{"compound": "2H epsilon-gallium(II) selenide", "system": "2D slab, 2 layers", "method": "r²SCAN+rVV10", "ionization energy [eV]": 5.7, "experiment": "GaSe (P-6m2): ionisation energy 5.4 eV (ultraviolet photoemission in ultrahigh vacuum)"}
{"compound": "W3SeS5", "system": "sheet", "method": "LDA", "remark": "doubtful", "ionization energy [eV]": 5.9}
{"compound": "MgSbSe3", "space_group": "R-3", "system": "2D slab, 2 layers", "method": "HSE06", "ionization energy [eV]": 6.5}
{"compound": "GeSi5", "space_group": "P3m1", "system": "(11-20) face, 3.9 Å film, hydrogen-capped", "method": "WC", "ionization energy [eV]": 5.0}
{"compound": "ordered NaBr0.5Cl0.5", "space_group": "P4/mmm", "system": "(110) face, 11.5 Å film", "method": "PBE+D3(BJ)", "ionization energy [eV]": 6.6}
{"compound": "Bi2Sb4Te9", "space_group": "C2/m", "system": "2D slab, 1 layer", "method": "PBE+D3(BJ)", "ionization energy [eV]": 5.0}
{"compound": "β-gallium(III) oxide", "space_group": "C2/m", "system": "(100) face, 18.2 Å film", "method": "HSE06@PBE", "ionization energy [eV]": 8.4}
{"compound": "ordered Sc0.6In0.4N", "space_group": "I4/mmm", "system": "(110) face, 6.9 Å film", "method": "PBE", "ionization energy [eV]": 4.1}
{"compound": "boron nitride", "space_group": "Fmm2", "system": "2D slab, 3 layers", "method": "HSE06@PBE", "ionization energy [eV]": 6.5}
{"compound": "indium(III) antimonide", "system": "(110) face, 11.7 Å film", "method": "PBE", "ionization energy [eV]": 4.5, "experiment": "ionisation energy 4.77 eV (single crystal, (110) face, 300 K, p-type, 5e14 cm-3, photoelectric emission)"}
{"compound": "wurtzite ZnS", "space_group": "P63mc", "system": "(11-20) surface, 5.8 Å film", "method": "r2SCAN", "ionization energy [eV]": 6.5, "experiment": "ZnS (phase not stated): ionisation energy 7.5 eV (photothreshold)"}
{"compound": "alpha-quartz silicon dioxide", "system": "(0001) face, 5.5 Å film", "method": "HSE06@PBE", "ionization energy [eV]": 9.6, "experiment": "SiO2 (amorphous): ionisation energy 9.4 eV"}
{"compound": "SnGe2Se3", "space_group": "Cm", "system": "(010) face, 8.0 Å film", "method": "LDA", "ionization energy [eV]": 5.0}
{"compound": "ordered HgS0.2Se0.8", "space_group": "R3m", "system": "(11-20) face, 4.3 Å film", "method": "PBEsol", "ionization energy [eV]": 5.4}
{"compound": "gallium(III) arsenide", "system": "thin film exposing the (110) face, about 8 Å thick", "method": "MS2", "ionization energy [eV]": 5.2}
{"compound": "wurtzite gallium(III) phosphide", "system": "(11-20) face, 11.6 Å film", "method": "PBE", "ionization energy [eV]": 5.4, "experiment": "GaP (F-43m): ionisation energy 6.01 eV"}
{"compound": "ordered Sc0.75Ga0.25N", "space_group": "I4/mmm", "system": "(100) face, 9.0 Å film", "method": "LDA", "ionization energy [eV]": 4.3}
{"compound": "WSSe", "space_group": "R3m", "system": "2D slab, 3 layers", "method": "SCAN", "remark": "doubtful", "ionization energy [eV]": 5.9}
{"compound": "ordered Sc0.5In0.5N", "space_group": "P4/mmm", "system": "(110) face, 9.1 Å film", "method": "HSE06", "ionization energy [eV]": 4.3}
{"compound": "zinc blende cadmium selenide", "space_group": "F-43m", "system": "(110) face, 6.6 Å film", "method": "LDA", "ionization energy [eV]": 5.8, "experiment": "CdSe (phase not stated): ionisation energy 6.62 eV (single crystal, (110) face, 1x1 surface)"}
{"compound": "antimony(III) telluride", "space_group": "Pnma", "system": "2D slab, 1 layer", "method": "r²SCAN+D4", "ionization energy [eV]": 4.9}
{"compound": "tantalum(V) nitride", "system": "thin film exposing the (001) face, about 10 Å thick", "method": "PBEsol", "ionization energy [eV]": 4.8}
{"compound": "wolframite indium tantalate", "system": "(010) face, 11.6 Å film", "method": "PW91", "ionization energy [eV]": 7.0}
{"compound": "Cd2SeTe", "space_group": "P3m1", "system": "(11-20) surface, 8.8 Å film", "method": "HSE06+D3(BJ)", "ionization energy [eV]": 6.0}
{"compound": "CdPdO2", "space_group": "Pmna", "system": "(110) face, 5.3 Å film", "method": "PBEsol", "ionization energy [eV]": 5.1}
{"compound": "zinc thiogallate", "system": "thin film exposing the (101) face, about 9 Å thick (on the ordered crystal's own axes), with Te for the outermost S", "method": "LDA", "ionization energy [eV]": 5.6}
{"compound": "BiSbSTe2", "space_group": "R3m", "system": "2D slab, 1 layer", "method": "LDA+SOC", "remark": "doubtful", "ionization energy [eV]": 5.2}
{"compound": "Ga2TeSe", "system": "sheet", "method": "PBEsol+SOC", "remark": "doubtful", "ionization energy [eV]": 4.9}
{"compound": "Mg2CdZn2S5", "space_group": "R3m", "system": "(11-20) surface, 3.9 Å film", "method": "HSEsol", "ionization energy [eV]": 6.8}
{"compound": "Li3Al2GaO6", "space_group": "P31m", "system": "(10-10) face, 13.9 Å film", "method": "PW91", "ionization energy [eV]": 5.9}
{"compound": "alpha-lead monoxide", "system": "2D slab, 2 layers", "method": "LDA", "ionization energy [eV]": 4.6}
{"compound": "ordered Bi2S1.5Se1.5", "space_group": "Pm", "system": "2D slab, 1 layer", "method": "LDA", "ionization energy [eV]": 5.6}